Simulation summary

With HSE06@PBE, we obtain for the (010) surface of Ga2Al3NP4 [Cm] (3.7 Å film) a calculated smallest direct gap of 3.133 eV.
Calculations on Ga3Al2P3As2 [No. 44] with PBEsol yield a unit-cell parameter a of 3.917 Å, a lattice parameter b of 3.919 Å, a unit-cell parameter c of 27.65 Å, a theoretical density of 3.959 g/cc, an average nearest-neighbor distance of 2.385 Å and a shortest interatomic distance d_min of 2.370 Å.
With PBEsol, we obtain for the (010) surface of PdSeS [Pca21] (11.4 Å film) an average nearest-neighbor distance of 2.276 Å, a slab thickness between the outermost nuclei of 9.457 Å and a shortest interatomic distance d_min of 2.215 Å.
Calculations on Si-site Sb (SbSi) (site 2 of 2) in GeSi5N8 [No. 82] (site fraction 1/10) with LDA yield a substitutional energy of 5.64 eV.
Calculations on a (010)-oriented surface of GeSiO4 [No. 65] (12.3 Å thin film) with r2SCAN yield an electron affinity (EA) of 5.25 eV.
Calculations on F-site Cl (ClF) in calcium difluoride [No. 225] (site fraction 1/32) with PBEsol yield a substitutional energy of 3.31 eV.
With optB88-vdW, we obtain for a two-dimensional (2D) nanosheet of ZrHf2S6 an electron affinity (EA) of 5.53 eV.
Calculations on Sb substituting for Si in TiSi2O6 [C222] (25% Sb) with PBE (remark: doubtful) yield a total magnetic moment per cell of 1 μ_B.
Calculations on a (001)-oriented surface of MnP-type rhodium monogermanide (6.5 Å thin film) with PBEsol yield a surface energy per unit area of 1.81 J/m2.
With r2SCAN, we obtain for ScInSi2O7 [C2] a unit-cell parameter a of 6.590 Å, a lattice parameter b of 8.567 Å and a unit-cell parameter c of 4.700 Å.
With MS2, we obtain for a neutral Sr-site vacancy (VSr) (7-fold site) in Sr2SnS4 [No. 40] (supercell size: 28 atoms, reference: pure elements) (remark: doubtful: it includes the strain energy of another functional's geometry) a formation energy of 6.30 eV.
Calculations on the (11-20) surface of Ga2PSb [R3m] (8.3 Å film) with PBE yield an E_vac − E_VBM of 4.86 eV.
Calculations on MnCoNi2B2 [No. 42] with PBEsol yield a total magnetic moment per atom of 0.40 Bohr magnetons per atom.
Calculations on a two-dimensional (2D) nanosheet of Bi2BrI2Cl3 with PBE+D3(BJ) (remark: doubtful: it includes the strain energy of another functional's geometry) yield an alloy formation energy referenced to the corresponding Bi2BrI5 and Bi2BrCl5 sheets of 6.573 meV per atom.
With PBE, we obtain for a (010)-oriented surface of Ta3CN2 [No. 38] (13.8 Å thin film) an average nearest-neighbor distance of 2.069 Å, a slab thickness between the outermost nuclei of 12.88 Å and a shortest interatomic distance d_min of 1.980 Å.
Calculations on a (111)-oriented surface of L12 NbZn3 (9.1 Å thin film) with PBEsol yield a N(E) within ~0.2 eV of EF of 0.695 states/eV per atom.
With MACE-MPA-0+D3(BJ) (machine-learned potential), we obtain for ZnInAlO4 [No. 74] an average volume per atom of 11.3 Å³ per atom.
With r2SCAN, we obtain for SrCaPb2Ti4O12 [I4/mmm] (remark: doubtful) an average electron effective mass of 0.67 m0.
Calculations on Nb2P2SeS [No. 5] with PBE (remark: doubtful: the average over energy may be far from the value at the Fermi level itself, and can even change the other way) yield a N(E) within ~0.4 eV of EF of 0.512 states/eV per atom.
Calculations on Fe4Pt5Ni7 [Cmm2] with PBEsol yield an average volume per atom of 12.3 Å³ per atom.
Calculations on Li3SbS3 [R-3] with PBEsol yield a formation energy from the elements of -0.94 eV per atom.
With HSE06@PBE, we obtain for zinc blende SiGe a calculated smallest direct gap of 2.387 eV.
With r2SCAN+D3(BJ), we obtain for a neutral Sn interstitial in HfSn3S8 [Cm] (24-atom cell, from the pure elements) (remark: doubtful) a formation energy of 0.41 eV.
Calculations on the (001) surface of GdB12 [Fm-3m] (11.2 Å film) with PBEsol yield an average nearest-neighbor distance of 1.763 Å, a slab thickness between the outermost nuclei of 9.716 Å and a shortest interatomic distance d_min of 1.649 Å.
With HSE06, we obtain for the (001) surface of CrGeTe2 [Pnnm] (8.1 Å film) a total magnetic moment per atom of 1.00 Bohr magnetons per atom.
With PBE+D3(BJ), we obtain for Hf4S3Se5 [No. 8] an average volume per atom of 23.3 Å³ per atom.
In experiments on ZnCr2O4 (I41/amd), a = 5.889, c = 8.317 Å (6.9 K, synchrotron X-ray powder diffraction). Calculations on zinc chromite [No. 141] with PBEsol yield a unit-cell parameter a of 5.894 Å and a unit-cell parameter c of 8.157 Å.
Calculations on a (100)-oriented surface of AlB2N3 [No. 119] (8.1 Å thin film) with PW91 (remark: doubtful: it includes the strain energy of another functional's geometry) yield a surface energy per unit area of 1.96 J/m2.
Calculations on a two-dimensional (2D) nanosheet of Hf2ZrS2Se4 [No. 8] (2 ML) with TPSS yield a harmonic average of the effective mass of holes over crystal directions of 0.211 m0.
Calculations on a (11-20)-oriented surface of In3P2As [No. 156] (8.3 Å thin film) with PBE yield an electron affinity (EA) of 3.73 eV.
When ZrO2 (P42/nmc) is measured, the volume is 11.16 Å³/atom (diffraction). With PET-MAD-S 1.6 (machine-learned potential), we obtain for ZrO2 [P42/nmc] an average volume per atom of 11.3 Å³ per atom.
With PBEsol, we obtain for Ba3Sc2S6 [No. 139] a calculated band gap of 0.96 eV.